First-principles data

- BaTiS3 (barium titanium trisulfide) in P6_3/mmc, element: Ba: PBEsol, harmonic lowest Γ-point optical phonon frequency (PBEsol, negative if imaginary) -124 1/cm, highest Γ-point phonon frequency without LO-TO splitting (PBEsol) 450 1/cm, lowest phonon frequency at cell-doubling q-points (PBEsol, negative if imaginary) -106 1/cm, largest imaginary phonon frequency from PBEsol (shown as negative, 0 if none) -124 1/cm, highest phonon frequency calculated with PBEsol 450 1/cm; vs experimental value: BaTiS3 (hexagonal room-temperature phase, P63cm): highest zone-centre phonon 385 cm⁻¹ (300 K, polarized Raman)
- Na4BrCl3 in Pm-3m: PBEsol, harmonic lowest Γ-point optical phonon frequency (PBEsol, negative if imaginary) 65 1/cm, highest Γ-point phonon frequency without LO-TO splitting (PBEsol) 196 1/cm, lowest phonon frequency at cell-doubling q-points (PBEsol, negative if imaginary) 48 1/cm, largest imaginary phonon frequency from PBEsol (shown as negative, 0 if none) 0 1/cm, highest phonon frequency calculated with PBEsol 243 1/cm, average phonon wavenumber in GGA-PBEsol 131 1/cm
- TaInSr2O6 in I4/m: PBEsol, harmonic lowest Γ-point optical phonon frequency (PBEsol, negative if imaginary) -81 1/cm, highest Γ-point phonon frequency without LO-TO splitting (PBEsol) 813 1/cm, lowest phonon frequency at cell-doubling q-points (PBEsol, negative if imaginary) -61 1/cm, largest imaginary phonon frequency from PBEsol (shown as negative, 0 if none) -81 1/cm, highest phonon frequency calculated with PBEsol 814 1/cm
- TcZr2H6 in I4/mmm: PBEsol, harmonic lowest Γ-point optical phonon frequency (PBEsol, negative if imaginary) 132 1/cm, highest Γ-point phonon frequency without LO-TO splitting (PBEsol) 1364 1/cm, lowest phonon frequency at cell-doubling q-points (PBEsol, negative if imaginary) 72 1/cm, largest imaginary phonon frequency from PBEsol (shown as negative, 0 if none) 0 1/cm, highest phonon frequency calculated with PBEsol 1379 1/cm, average phonon wavenumber in GGA-PBEsol 851 1/cm
- InMgKSb2 in I-4m2, element: K: PBEsol, harmonic lowest Γ-point optical phonon frequency (PBEsol, negative if imaginary) 62 1/cm, highest Γ-point phonon frequency without LO-TO splitting (PBEsol) 233 1/cm, lowest phonon frequency at cell-doubling q-points (PBEsol, negative if imaginary) 15 1/cm, largest imaginary phonon frequency from PBEsol (shown as negative, 0 if none) 0 1/cm, highest phonon frequency calculated with PBEsol 242 1/cm, average phonon wavenumber in GGA-PBEsol 112 1/cm
- Ba3SiO5 (tribarium silicate) in I4/mcm, element: Si: PBEsol, harmonic lowest Γ-point optical phonon frequency (PBEsol, negative if imaginary) 43 1/cm, highest Γ-point phonon frequency without LO-TO splitting (PBEsol) 878 1/cm, lowest phonon frequency at cell-doubling q-points (PBEsol, negative if imaginary) -14 1/cm, highest phonon frequency calculated with PBEsol 934 1/cm
- Sr2YTaO6 in I4/m: PBEsol, harmonic lowest Γ-point optical phonon frequency (PBEsol, negative if imaginary) -97 1/cm, highest Γ-point phonon frequency without LO-TO splitting (PBEsol) 811 1/cm, lowest phonon frequency at cell-doubling q-points (PBEsol, negative if imaginary) -74 1/cm, largest imaginary phonon frequency from PBEsol (shown as negative, 0 if none) -97 1/cm, highest phonon frequency calculated with PBEsol 812 1/cm
- Ru3CaLi2P3 in P4/nmm, element: Ru: PBEsol, harmonic lowest Γ-point optical phonon frequency (PBEsol, negative if imaginary) 29 1/cm, highest Γ-point phonon frequency without LO-TO splitting (PBEsol) 415 1/cm, lowest phonon frequency at cell-doubling q-points (PBEsol, negative if imaginary) 16 1/cm, largest imaginary phonon frequency from PBEsol (shown as negative, 0 if none) 0 1/cm, highest phonon frequency calculated with PBEsol 415 1/cm, average phonon wavenumber in GGA-PBEsol 252 1/cm
- K3SbS4 in I-43m: PBEsol, harmonic lowest Γ-point optical phonon frequency (PBEsol, negative if imaginary) 63 1/cm, highest Γ-point phonon frequency without LO-TO splitting (PBEsol) 350 1/cm, lowest phonon frequency at cell-doubling q-points (PBEsol, negative if imaginary) -38 1/cm, largest imaginary phonon frequency from PBEsol (shown as negative, 0 if none) -38 1/cm, highest phonon frequency calculated with PBEsol 369 1/cm; vs experimental value: K3SbS4 (Cmc21): highest zone-centre phonon 390 cm⁻¹ (powder, Raman)
- LiBF4 (lithium borofluoride) in I-42m: PBEsol, harmonic lowest Γ-point optical phonon frequency (PBEsol, negative if imaginary) 132 1/cm, highest Γ-point phonon frequency without LO-TO splitting (PBEsol) 1029 1/cm, lowest phonon frequency at cell-doubling q-points (PBEsol, negative if imaginary) 40 1/cm, highest phonon frequency calculated with PBEsol 1146 1/cm
- ErCl3 (erbium trichloride) in R32: PBEsol, harmonic lowest Γ-point optical phonon frequency (PBEsol, negative if imaginary) 46 1/cm, highest Γ-point phonon frequency without LO-TO splitting (PBEsol) 284 1/cm, lowest phonon frequency at cell-doubling q-points (PBEsol, negative if imaginary) 20 1/cm, highest phonon frequency calculated with PBEsol 303 1/cm, average phonon wavenumber in GGA-PBEsol 145 1/cm, top-to-bottom frequency ratio of the lowest-lying gap in the PBEsol phonon spectrum (1 when there is no gap) 1.13
- Na6O(SO4)2 in Fm-3m: PBEsol, harmonic lowest Γ-point optical phonon frequency (PBEsol, negative if imaginary) 55 1/cm, highest Γ-point phonon frequency without LO-TO splitting (PBEsol) 1107 1/cm, lowest phonon frequency at cell-doubling q-points (PBEsol, negative if imaginary) 70 1/cm, largest imaginary phonon frequency from PBEsol (shown as negative, 0 if none) 0 1/cm, highest phonon frequency calculated with PBEsol 1173 1/cm, average phonon wavenumber in GGA-PBEsol 390 1/cm
- WHgRa2O6 in Fm-3m: PBEsol, harmonic lowest Γ-point optical phonon frequency (PBEsol, negative if imaginary) -73 1/cm, highest Γ-point phonon frequency without LO-TO splitting (PBEsol) 805 1/cm, lowest phonon frequency at cell-doubling q-points (PBEsol, negative if imaginary) -34 1/cm, largest imaginary phonon frequency from PBEsol (shown as negative, 0 if none) -73 1/cm, highest phonon frequency calculated with PBEsol 805 1/cm, octahedral tilt mode frequency (PBEsol, negative if imaginary) -73 1/cm
- Al5Ni2La in Immm: PBEsol, harmonic lowest Γ-point optical phonon frequency (PBEsol, negative if imaginary) 97 1/cm, highest Γ-point phonon frequency without LO-TO splitting (PBEsol) 444 1/cm, lowest phonon frequency at cell-doubling q-points (PBEsol, negative if imaginary) 73 1/cm, largest imaginary phonon frequency from PBEsol (shown as negative, 0 if none) 0 1/cm, highest phonon frequency calculated with PBEsol 449 1/cm, average phonon wavenumber in GGA-PBEsol 226 1/cm
- LaAu2 in P6/mmm: PBEsol, harmonic lowest Γ-point optical phonon frequency (PBEsol, negative if imaginary) 57 1/cm, highest Γ-point phonon frequency without LO-TO splitting (PBEsol) 134 1/cm, lowest phonon frequency at cell-doubling q-points (PBEsol, negative if imaginary) -25 1/cm, largest imaginary phonon frequency from PBEsol (shown as negative, 0 if none) -25 1/cm, highest phonon frequency calculated with PBEsol 156 1/cm
- TiScLiO4 in Imma, element: Li: PBEsol, harmonic lowest Γ-point optical phonon frequency (PBEsol, negative if imaginary) -88 1/cm, highest Γ-point phonon frequency without LO-TO splitting (PBEsol) 626 1/cm, lowest phonon frequency at cell-doubling q-points (PBEsol, negative if imaginary) -76 1/cm, largest imaginary phonon frequency from PBEsol (shown as negative, 0 if none) -88 1/cm, highest phonon frequency calculated with PBEsol 713 1/cm
- Bi2Ba3 in P-3m1: PBEsol, harmonic lowest Γ-point optical phonon frequency (PBEsol, negative if imaginary) 49 1/cm, highest Γ-point phonon frequency without LO-TO splitting (PBEsol) 96 1/cm, lowest phonon frequency at cell-doubling q-points (PBEsol, negative if imaginary) 24 1/cm, largest imaginary phonon frequency from PBEsol (shown as negative, 0 if none) 0 1/cm, highest phonon frequency calculated with PBEsol 104 1/cm, average phonon wavenumber in GGA-PBEsol 65 1/cm
- SrHfB2O6 in R-3, element: Sr: PBEsol, harmonic lowest Γ-point optical phonon frequency (PBEsol, negative if imaginary) 108 1/cm, highest Γ-point phonon frequency without LO-TO splitting (PBEsol) 1238 1/cm, lowest phonon frequency at cell-doubling q-points (PBEsol, negative if imaginary) 32 1/cm, largest imaginary phonon frequency from PBEsol (shown as negative, 0 if none) 0 1/cm, highest phonon frequency calculated with PBEsol 1378 1/cm, average phonon wavenumber in GGA-PBEsol 493 1/cm
- NaNb3O8 in Ibam: PBEsol, harmonic lowest Γ-point optical phonon frequency (PBEsol, negative if imaginary) 77 1/cm, highest Γ-point phonon frequency without LO-TO splitting (PBEsol) 837 1/cm, lowest phonon frequency at cell-doubling q-points (PBEsol, negative if imaginary) 61 1/cm, largest imaginary phonon frequency from PBEsol (shown as negative, 0 if none) 0 1/cm, highest phonon frequency calculated with PBEsol 857 1/cm, average phonon wavenumber in GGA-PBEsol 366 1/cm
- KCuZn2S3 in P42/mmc, element: K: PBEsol, harmonic lowest Γ-point optical phonon frequency (PBEsol, negative if imaginary) 35 1/cm, highest Γ-point phonon frequency without LO-TO splitting (PBEsol) 395 1/cm, lowest phonon frequency at cell-doubling q-points (PBEsol, negative if imaginary) 10 1/cm, largest imaginary phonon frequency from PBEsol (shown as negative, 0 if none) 0 1/cm, highest phonon frequency calculated with PBEsol 395 1/cm, average phonon wavenumber in GGA-PBEsol 170 1/cm
- MnGeN2 in P-4m2: PBEsol, harmonic lowest Γ-point optical phonon frequency (PBEsol, negative if imaginary) 172 1/cm, highest Γ-point phonon frequency without LO-TO splitting (PBEsol) 654 1/cm, lowest phonon frequency at cell-doubling q-points (PBEsol, negative if imaginary) 43 1/cm, largest imaginary phonon frequency from PBEsol (shown as negative, 0 if none) 0 1/cm, highest phonon frequency calculated with PBEsol 714 1/cm, average phonon wavenumber in GGA-PBEsol 396 1/cm
- NaLaS2 (sodium lanthanum disulfide) in P6_3mc: PBEsol, harmonic lowest Γ-point optical phonon frequency (PBEsol, negative if imaginary) 23 1/cm, highest Γ-point phonon frequency without LO-TO splitting (PBEsol) 276 1/cm, lowest phonon frequency at cell-doubling q-points (PBEsol, negative if imaginary) 16 1/cm, largest imaginary phonon frequency from PBEsol (shown as negative, 0 if none) 0 1/cm, highest phonon frequency calculated with PBEsol 292 1/cm, average phonon wavenumber in GGA-PBEsol 157 1/cm
- OsTh2N4 in I4/mmm: PBEsol, harmonic lowest Γ-point optical phonon frequency (PBEsol, negative if imaginary) 92 1/cm, highest Γ-point phonon frequency without LO-TO splitting (PBEsol) 660 1/cm, lowest phonon frequency at cell-doubling q-points (PBEsol, negative if imaginary) 49 1/cm, largest imaginary phonon frequency from PBEsol (shown as negative, 0 if none) 0 1/cm, highest phonon frequency calculated with PBEsol 820 1/cm, average phonon wavenumber in GGA-PBEsol 329 1/cm
- HfLa3Sb5 in P6_3/mcm: PBEsol, harmonic lowest Γ-point optical phonon frequency (PBEsol, negative if imaginary) 41 1/cm, highest Γ-point phonon frequency without LO-TO splitting (PBEsol) 173 1/cm, lowest phonon frequency at cell-doubling q-points (PBEsol, negative if imaginary) 37 1/cm, largest imaginary phonon frequency from PBEsol (shown as negative, 0 if none) 0 1/cm, highest phonon frequency calculated with PBEsol 173 1/cm, average phonon wavenumber in GGA-PBEsol 109 1/cm
- CsLi3Hg2S4 in I-4m2: PBEsol, harmonic lowest Γ-point optical phonon frequency (PBEsol, negative if imaginary) 27 1/cm, highest Γ-point phonon frequency without LO-TO splitting (PBEsol) 394 1/cm, lowest phonon frequency at cell-doubling q-points (PBEsol, negative if imaginary) 18 1/cm, highest phonon frequency calculated with PBEsol 401 1/cm, average phonon wavenumber in GGA-PBEsol 186 1/cm, top-to-bottom frequency ratio of the lowest-lying gap in the PBEsol phonon spectrum (1 when there is no gap) 1
- ThOF2 (thorium oxide difluoride) in I4_1/amd, element: Th: PBEsol, harmonic lowest Γ-point optical phonon frequency (PBEsol, negative if imaginary) 23 1/cm, highest Γ-point phonon frequency without LO-TO splitting (PBEsol) 585 1/cm, lowest phonon frequency at cell-doubling q-points (PBEsol, negative if imaginary) -33 1/cm, largest imaginary phonon frequency from PBEsol (shown as negative, 0 if none) -33 1/cm, highest phonon frequency calculated with PBEsol 585 1/cm
- ThGeO4 in I41/amd, element: Th: PBEsol, harmonic lowest Γ-point optical phonon frequency (PBEsol, negative if imaginary) 102 1/cm, highest Γ-point phonon frequency without LO-TO splitting (PBEsol) 803 1/cm, lowest phonon frequency at cell-doubling q-points (PBEsol, negative if imaginary) 44 1/cm, largest imaginary phonon frequency from PBEsol (shown as negative, 0 if none) 0 1/cm, highest phonon frequency calculated with PBEsol 831 1/cm, average phonon wavenumber in GGA-PBEsol 347 1/cm
- Be2KH5 in P6mm: PBEsol, harmonic lowest Γ-point optical phonon frequency (PBEsol, negative if imaginary) 140 1/cm, highest Γ-point phonon frequency without LO-TO splitting (PBEsol) 1869 1/cm, lowest phonon frequency at cell-doubling q-points (PBEsol, negative if imaginary) 77 1/cm, largest imaginary phonon frequency from PBEsol (shown as negative, 0 if none) 0 1/cm, highest phonon frequency calculated with PBEsol 1918 1/cm, average phonon wavenumber in GGA-PBEsol 817 1/cm
- Li2MoO4 (lithium orthomolybdate) in C2: PBEsol, harmonic lowest Γ-point optical phonon frequency (PBEsol, negative if imaginary) 52 1/cm, highest Γ-point phonon frequency without LO-TO splitting (PBEsol) 961 1/cm, lowest phonon frequency at cell-doubling q-points (PBEsol, negative if imaginary) 33 1/cm, largest imaginary phonon frequency from PBEsol (shown as negative, 0 if none) 0 1/cm, highest phonon frequency calculated with PBEsol 1007 1/cm, average phonon wavenumber in GGA-PBEsol 394 1/cm
- Rh3Ru3Ca2B4 in P6/mmm: PBEsol, harmonic lowest Γ-point optical phonon frequency (PBEsol, negative if imaginary) -123 1/cm, highest Γ-point phonon frequency without LO-TO splitting (PBEsol) 714 1/cm, lowest phonon frequency at cell-doubling q-points (PBEsol, negative if imaginary) -32 1/cm, largest imaginary phonon frequency from PBEsol (shown as negative, 0 if none) -123 1/cm, highest phonon frequency calculated with PBEsol 714 1/cm
- tetragonal barium dioxide in I4/mmm: PBEsol, harmonic lowest Γ-point optical phonon frequency (PBEsol, negative if imaginary) 161 1/cm, highest Γ-point phonon frequency without LO-TO splitting (PBEsol) 916 1/cm, lowest phonon frequency at cell-doubling q-points (PBEsol, negative if imaginary) 62 1/cm, largest imaginary phonon frequency from PBEsol (shown as negative, 0 if none) 0 1/cm, highest phonon frequency calculated with PBEsol 920 1/cm, average phonon wavenumber in GGA-PBEsol 245 1/cm; vs experimental value: highest zone-centre phonon 843 cm⁻¹ (powder, Raman)
- LaRh3Ga2 in P6/mmm, element: La: PBEsol, harmonic lowest Γ-point optical phonon frequency (PBEsol, negative if imaginary) 22 1/cm, highest Γ-point phonon frequency without LO-TO splitting (PBEsol) 291 1/cm, lowest phonon frequency at cell-doubling q-points (PBEsol, negative if imaginary) -25 1/cm, largest imaginary phonon frequency from PBEsol (shown as negative, 0 if none) -25 1/cm, highest phonon frequency calculated with PBEsol 320 1/cm